Compound  Symmetry  System  Theory  V/N [Å³ per atom]  lab value
IrW3O8  Immm, no. 71  -  DFT-PBEsol  11.0  -
HfRuFe4  F-43m, no. 216  -  TM  12.9  -
CuAl3  P4/nmm, no. 129  -  EAM (force field)  15.5  -
Al5GaSn  P4/mmm, no. 123  -  PET-OMAD-S (machine-learned potential)  19.0  -
Hf2CoPtGe2  P3m1, no. 156  -  DFT-PBEsol  16.2  -
Be2CdZn2S5  R3m, no. 160  +2% (11-20) biaxial strain  DFT (r2SCAN)  19.0  -
K3HF2  P-3m1, no. 164  -  MS0  20.1  -
CdZnS2  P-4m2, no. 115  external pressure of 1.5 GPa  PET-OMat-S (machine-learned potential)  22.5  -
Cd3SnS4  P4/mmm, no. 123  -  PET-OMAD-S (machine-learned potential)  20.6  -
Zn2SeTe  P-4m2, no. 115  uniaxial [001] strain of +1%  DFT (LDA)  24.1  -
famatinite InGa3As4  -  external pressure of 6 GPa  DFT (r2SCAN)  22.4  -
Mn2Co3RuSn2  Fmmm, no. 69  -  DFT-PBEsol  13.5  -
AuGaSe2  P4_2/m, no. 84  -  DFT-PBEsol  29.2  -
magnesium thioaluminate  P-42m, no. 111  -  PET-MAD-S 1.6+D3(BJ) (machine-learned potential)  21.4  MgAl2S4 (Pnma): volume = 19.10 Å³/atom (diffraction)
MgHgZn2Te4  I-42m, no. 121  -  DFT (r2SCAN)  31.5  -
SrBi2HfO6  R3  at 6 GPa  DFT-PBEsol  14.5  -
Cu2InGaTe4  I-42m, no. 121  +1.5% (001) biaxial strain  DFT-PBEsol  28.5  -
ZrSi2C3  Imm2, no. 44  -1.2% (100) biaxial strain  r²SCAN-L  11.9  -
TaCrC  P3m1, no. 156  -  DFT (r2SCAN)  11.8  -
Zr3C2Si  P63/mmc  -  PET-MAD-S 1.6 (machine-learned potential)  15.3  -
Sc6O  P-31m  at 1.5 GPa  DFT (r2SCAN)  20.6  -
PdRuF6  R-3, no. 148  +1% (0001) biaxial strain  SevenNet-0 (machine-learned potential)  14.4  -
Ti2W3  R-3m  -  DFT (LDA)  15.3  -
AgPbTeF  P4/nmm, no. 129  external pressure of 6 GPa  rev-vdW-DF2  21.2  -